AgPuRuO6 [C2/c] was studied in DFT-r2SCAN, where its volume equals 13.3 Å³ per atom.

SrCaCu$_{2}$Si$_{2}$ [P$\bar{3}$m1, No. 164] was studied in DFT-r2SCAN, where its volume equals 21.3 Å³ per atom.

Fe$_{14}$NiIr [Cmmm, No. 65] was studied in DFT-r2SCAN, where its volume equals 11.9 Å³ per atom.

Within DFT-r2SCAN, TiMn$_{2}$As$_{4}$ [C2/m, No. 12] is found to have a volume of 18.6 Å³ per atom.

Within r²SCAN+rVV10, BaAg$_{2}$TiSe$_{3}$S [P1, No. 1] is found to have a volume of 26.0 Å³ per atom.

Sr$_{3}$In$_{3}$Al$_{2}$ [C2/m, No. 12] was studied in DFT-r2SCAN, where its volume equals 30.5 Å³ per atom.

SrRhZnSi$_{2}$ [I$\bar{4}$m2, No. 119] was studied in DFT-r2SCAN, where its volume equals 18.1 Å³ per atom.

Sc$_{4}$MgNi$_{5}$ [P4/mmm, No. 123] was studied in DFT-r2SCAN, where its volume equals 15.2 Å³ per atom.

C$_{6}$H$_{8}$O$_{4}$Zn [P$\bar{1}$, No. 2] was studied in r²SCAN+rVV10, where its volume equals 9.1 Å³ per atom. In the lab, it shows a volume of 9.64 Å³/atom (120 K, diffraction).

Y$_{2}$RuSi$_{2}$ [P4/mbm, No. 127] was studied in DFT-r2SCAN, where its volume equals 19.1 Å³ per atom.

PmO(OH) [P2$_{1}$/m, No. 11] was studied in DFT-r2SCAN, where its volume equals 12.3 Å³ per atom.

SrRh$_{2}$ [P6$_{3}$/mmc, No. 194] was studied in DFT-r2SCAN, where its volume equals 18.9 Å³ per atom.

Within DFT-r2SCAN, Ti$_{5}$Ir$_{4}$Pt [P4/mmm, No. 123] is found to have a volume of 15.0 Å³ per atom.

Hf$_{5}$CoAs$_{3}$ [Pnma, No. 62] was studied in DFT-r2SCAN, where its volume equals 18.4 Å³ per atom.

Within DFT-r2SCAN, Ba$_{3}$Sr$_{5}$Ti$_{8}$O$_{24}$ [P4/mmm, No. 123] is found to have a volume of 12.2 Å³ per atom.

Within DFT-r2SCAN, BaCu$_{2}$Ga$_{2}$ [C2/c, No. 15] is found to have a volume of 21.7 Å³ per atom.

CaNiAs$_{2}$ [I4/mmm, No. 139] was studied in DFT-r2SCAN, where its volume equals 19.2 Å³ per atom.

Ba4PdRe2O12 [C2/m] was studied in DFT-r2SCAN, where its volume equals 14.4 Å³ per atom.

TlNp(SO$_{4}$)$_{2}$ [C2/m, No. 12] was studied in DFT-r2SCAN, where its volume equals 16.1 Å³ per atom.

Rb$_{2}$WClF$_{6}$ [P1, No. 1] was studied in r²SCAN+U, where its volume equals 22.2 Å³ per atom.

Within DFT-r2SCAN, BaCu$_{2}$Ga [P6$_{3}$/mmc, No. 194] is found to have a volume of 22.5 Å³ per atom.

Pd2Ga [Pnma] was studied in DFT-r2SCAN, where its volume equals 14.6 Å³ per atom. Measurements on it find a volume of 14.43 Å³/atom (295 K, diffraction).

Within DFT-r2SCAN, AmNaGeO₄ [Pnma, No. 62] is found to have a volume of 14.7 Å³ per atom.

Within r²SCAN+U, RaCoO$_{2}$Cl [Cmcm, No. 63] is found to have a volume of 22.1 Å³ per atom.

EuV(PO$_{4}$)$_{2}$ [C2/m, No. 12] was studied in r²SCAN+U, where its volume equals 12.3 Å³ per atom.

Within DFT-r2SCAN, La$_{17}$Al$_{4}$V$_{9}$N$_{33}$ [F$\bar{4}$3m, No. 216] is found to have a volume of 15.2 Å³ per atom.

Within r²SCAN+rVV10, LaYAs2 [R-3m] is found to have a volume of 26.9 Å³ per atom.

CaMg$_{14}$Zr [P4/mmm, No. 123] was studied in DFT-r2SCAN, where its volume equals 23.3 Å³ per atom.

Hf$_{2}$CBi [P6$_{3}$/mmc, No. 194] was studied in DFT-r2SCAN, where its volume equals 18.1 Å³ per atom.

Cr2Te4O11 [P21/c] was studied in r²SCAN+U, where its volume equals 15.1 Å³ per atom. In the lab, it shows a volume of 14.93 Å³/atom (diffraction).

Within DFT-r2SCAN, Sc$_{4}$GaBiO [Cmcm, No. 63] is found to have a volume of 19.8 Å³ per atom.

Pd$_{2}$TiIn [P4/mmm, No. 123] was studied in DFT-r2SCAN, where its volume equals 16.7 Å³ per atom.